{"compound": "NbTiS3", "space_group": "P3m1", "method": "r2SCAN", "average volume per atom [Å³/atom]": 18.4}
{"compound": "ZrCs3TeI5", "space_group": "Cmmm", "method": "r2SCAN+rVV10", "average volume per atom [Å³/atom]": 47.2}
{"compound": "Cs2NaBiCl6 (cesium sodium bismuth chloride)", "space_group": "Fm-3m", "method": "r2SCAN+rVV10", "average volume per atom [Å³/atom]": 31.2, "measured": "volume 31.87 Å³/atom (298 K, diffraction)"}
{"compound": "LiSi2P3", "space_group": "Cmc21", "method": "HSE06", "average volume per atom [Å³/atom]": 19.0}
{"compound": "Cu3Bi2AgO7", "space_group": "P2/m", "method": "HSE06", "average volume per atom [Å³/atom]": 13.4}
{"compound": "NiMgP2O7", "space_group": "P1", "method": "HSE06", "average volume per atom [Å³/atom]": 10.7}
{"compound": "Sn2Mn3Li3", "space_group": "P4mm", "method": "r2SCAN", "average volume per atom [Å³/atom]": 17.1}
{"compound": "Cd5MgBa3As6", "space_group": "I-4m2", "method": "HSEsol", "average volume per atom [Å³/atom]": 25.4}
{"compound": "Al2SrGeO6", "space_group": "C2/m", "method": "r2SCAN", "average volume per atom [Å³/atom]": 12.3}
{"compound": "epsilon-Ti2N", "space_group": "P42/mnm", "method": "PBEsol", "average volume per atom [Å³/atom]": 12.0, "measured": "volume 12.37 Å³/atom (diffraction)"}
{"compound": "NiAs-type magnesium telluride", "space_group": "P63/mmc", "method": "r2SCAN+rVV10", "average volume per atom [Å³/atom]": 26.0, "measured": "MgTe (P63mc): volume 33.00 Å³/atom (diffraction)"}
{"compound": "Os3ReB4", "space_group": "P-6m2", "method": "r2SCAN", "average volume per atom [Å³/atom]": 10.4}
{"compound": "HfLaN2", "space_group": "R-3m", "method": "r2SCAN", "average volume per atom [Å³/atom]": 14.3}
{"compound": "In8Ba4Ge15", "space_group": "R3", "method": "r2SCAN+rVV10", "average volume per atom [Å³/atom]": 26.3}
{"compound": "SnTi3Po4O16", "space_group": "C2", "method": "r2SCANh", "average volume per atom [Å³/atom]": 12.0}
{"compound": "Mn3Sb", "space_group": "I4/mmm", "method": "r2SCAN", "average volume per atom [Å³/atom]": 16.1}
{"compound": "Bi4BaCs3O12", "space_group": "Im-3m", "method": "r2SCAN+rVV10", "average volume per atom [Å³/atom]": 15.9}
{"compound": "K2FeSe2O6", "space_group": "R-3m", "method": "r2SCAN+U", "average volume per atom [Å³/atom]": 15.1}
{"compound": "AlGaZnO4", "space_group": "Imma", "method": "r2SCAN", "average volume per atom [Å³/atom]": 9.9}
{"compound": "Na2K13Te", "space_group": "P-3m1", "method": "r2SCAN", "average volume per atom [Å³/atom]": 70.6}
{"compound": "Li3GeSb3Te7", "space_group": "R3", "method": "r2SCAN", "average volume per atom [Å³/atom]": 29.0}
{"compound": "InAl(BO3)2", "space_group": "R-3", "method": "r2SCAN", "average volume per atom [Å³/atom]": 9.1}
{"compound": "AlWOF5", "space_group": "I4/m", "method": "r2SCAN+U", "average volume per atom [Å³/atom]": 13.2}
{"compound": "CaV2O6 (calcium metavanadate)", "space_group": "I4/mmm", "method": "HSE06", "average volume per atom [Å³/atom]": 14.1}
{"compound": "ordered MnCo2Ge0.5Si0.5", "space_group": "Amm2", "method": "r2SCAN", "average volume per atom [Å³/atom]": 11.3}
{"compound": "Al2Rh13", "space_group": "P-1", "method": "r2SCAN", "average volume per atom [Å³/atom]": 13.7}
{"compound": "Ga30Au4PdY5", "space_group": "P4/m", "method": "r2SCAN", "average volume per atom [Å³/atom]": 19.0}
{"compound": "ZnBe2Te3", "space_group": "P63mc", "method": "r2SCAN", "average volume per atom [Å³/atom]": 24.6}
{"compound": "Al8Be2SiO16", "space_group": "R3m", "method": "r2SCAN", "average volume per atom [Å³/atom]": 8.7}
{"compound": "PtRu4Re3", "space_group": "P-6m2", "method": "r2SCAN", "average volume per atom [Å³/atom]": 14.1}
{"compound": "TaTiBaRbO6", "space_group": "P3m1", "method": "r2SCAN", "average volume per atom [Å³/atom]": 13.8}
{"compound": "Ta2IrC", "space_group": "R-3m", "method": "r2SCAN", "average volume per atom [Å³/atom]": 13.9}